First-principles data

1. GaTe, freestanding sheet: HSE03 computed energy band gap 1.9 eV
2. Fe4N in No. 221: PET-OMat-S (machine-learned potential) longitudinal acoustic velocity (polycrystalline average) 4.845 km/s, polycrystalline shear wave velocity 2.163 km/s, θ_D^el 328.5 K
3. InC in No. 225: GGA-PBEsol density of states N(E) averaged over approximately E_F ± 0.2 eV 0.512 states/eV per atom, average electron speed at the Fermi level 7.871 10⁵ m/s, Voigt–Reuss–Hill shear modulus 64.32 GPa, VRH Young's modulus 167.6 GPa, elastic tensor component C11 244.2 GPa, elastic tensor component C12 90.76 GPa
4. orthorhombic TiNiSi in Pnma: GGA-PBEsol volumetric mass density 5.826 g/cm³, mean distance to the closest neighbouring atom 2.375 angstrom, a 6.091 angstrom, cell length b 3.624 angstrom, lattice constant c 6.953 angstrom, ⟨d⟩ from the Ni site to its 4 NNs 2.307 angstrom [experiment: a = 6.139 Å (powder, Guinier X-ray diffraction, on the paper's own axes)]
5. Sn3Si4C3Ge4 in No. 160, at p = 4 GPa: r2SCAN+rVV10 computed energy band gap 0.0 eV
6. PdNi7Si8 in No. 6, +0.5% (010) biaxial strain: GGA-PBE a 5.726 angstrom, cell length b 3.327 angstrom, lattice constant c 10.59 angstrom, volumetric mass density 6.107 g/cm³, mean distance to the closest neighbouring atom 2.307 angstrom, d_min(Si–first shell) 2.258 angstrom
7. SrGeO3 in No. 155: GGA-PBE formation energy -1.9 eV per atom
8. ordered Zr0.5Ti0.5N in No. 59: LDA density of states N(E) averaged over approximately E_F ± 0.2 eV 0.363 states/eV per atom
9. Ba2RuNbO6 in No. 123, uniaxial strain ∥ [110]: +3%, transverse dimensions constant: WC magnetic moment per atom 0.1 Bohr magnetons per atom
10. GeSiO4 in Pc, +1.5% biaxial strain in the (001) plane: LDA hole effective mass (harmonic mean over directions) 3.572 m₀, strain-induced change in total energy 0.591 meV atom⁻¹, mean in-plane stress σ_∥ (positive = tensile) 0.798 GPa
11. HfZr5N6 in No. 12, shear strain of +4.5% between the [010] and [001] directions: GGA-PBEsol density of states N(E) averaged over approximately E_F ± 0.4 eV 0.300 states/eV per atom, strain-induced change in total energy 12.63 meV atom⁻¹, shearing stress 7.521 GPa
12. Cu3Au-type MnZn3: r²SCAN (remark: not the ground state) magnetic moment per atom 0.8 Bohr magnetons per atom
13. InBNSb in No. 160: GGA-PBEsol volume per atom 17 A^3/atom
14. rock-salt ZrC in Fm-3m: GGA-PBE bulk modulus K 224 GPa [experiment: bulk modulus 214.2 GPa (NaCl type (B1), 298 K, porous sample, density 6.118 g/cm3)]
15. ordered SnPb2Se1.5Te1.5 in No. 8: LDA (remark: doubtful: it includes the strain energy of another functional's geometry) formation energy -0.4 eV per atom
16. SiIrGe in P63/mmc: PET-MAD-S 1.6 (machine-learned potential) lowest optical-branch frequency at the BZ center (negative for an imaginary mode) -141.7 cm^-1